Computed values

r²SCAN predicts that Be4AlHC2O in P63mc has a volume of 8.9 Å3/atom.

r²SCAN gives UReO6 in P-3 a volume of 14.4 Å3/atom.

r2SCAN+rVV10 gives Y<sub>2</sub>Zn<sub>2</sub>Se<sub>5</sub> in C2/m, No. 12 a volume of 26.1 Å3/atom.

r2SCANh gives LiGaS2 in Pca21 a volume of 19.9 Å3/atom. Experiment gives LiGaS2 (Pna21) a volume of 19.90 Å³/atom (diffraction).

r2SCAN+rVV10 predicts that orthorhombic GeS in Pnma, No. 62 has a volume of 21.1 Å3/atom. Measurements on it find a volume of 20.48 Å³/atom (diffraction).

r²SCAN gives Li<sub>2</sub>BiIO<sub>5</sub> in P-1, No. 2 a volume of 13.4 Å3/atom.

r2SCAN+rVV10 predicts that Sb<sub>2</sub>TeS<sub>2</sub>O<sub>14</sub> in C2/m, No. 12 has a volume of 13.6 Å3/atom.

r2SCAN+rVV10 gives CmSI in R-3m, No. 166 a volume of 32.5 Å3/atom.

r²SCAN gives Mn<sub>2</sub>Al<sub>2</sub>O<sub>7</sub> in P2/m, No. 10 a volume of 9.6 Å3/atom.

r2SCAN+rVV10 gives NiScGa<sub>2</sub>S<sub>5</sub> in P3m1, No. 156 a volume of 19.8 Å3/atom.

r2SCAN+U+rVV10 gives CoWO3(SeO4) in P21 a volume of 13.6 Å3/atom.

r2SCAN+rVV10 predicts that wurtzite MgS in P6<sub>3</sub>mc, No. 186 has a volume of 22.5 Å3/atom. Experimentally, MgS (Fm-3m) has a volume of 17.61 Å³/atom (diffraction).

r2SCAN+rVV10 gives NiC in P-3m1, No. 164 a volume of 9.4 Å3/atom.

HSE06+D3 gives AlWO<sub>5</sub> in P-1, No. 2 a volume of 11.0 Å3/atom.

r²SCAN gives CuGe<sub>3</sub> in P-3m1, No. 164 a volume of 20.0 Å3/atom.

r2SCAN+rVV10 predicts that BiSi<sub>2</sub>O<sub>4</sub> in P1, No. 1 has a volume of 17.3 Å3/atom.

r2SCAN+rVV10 predicts that FeTa2Te6 in P4/mmm has a volume of 25.5 Å3/atom.

r2SCAN+rVV10 predicts that Mg5Te4S in R3m has a volume of 31.0 Å3/atom.

GGA-PBEsol gives MgFeGe in P4/nmm, No. 129 a volume of 15.3 Å3/atom.

HSE06 gives Cd<sub>6</sub>BeCoCr<sub>16</sub>S<sub>32</sub> in P3m1, No. 156 a volume of 18.8 Å3/atom.

r²SCAN gives Ba<sub>2</sub>LaBiNi<sub>2</sub>Ru<sub>2</sub>O<sub>12</sub> in R-3, No. 148 a volume of 12.5 Å3/atom.

r2SCAN+rVV10 gives YInW<sub>2</sub>N<sub>6</sub> in P2<sub>1</sub>/m, No. 11 a volume of 13.5 Å3/atom.

r²SCAN gives Mg<sub>3</sub>Mn<sub>2</sub>N<sub>4</sub> in Pmmn, No. 59 a volume of 10.4 Å3/atom.

r²SCAN predicts that RbNdTa<sub>2</sub>O<sub>6</sub> in P4/mmm, No. 123 has a volume of 16.6 Å3/atom.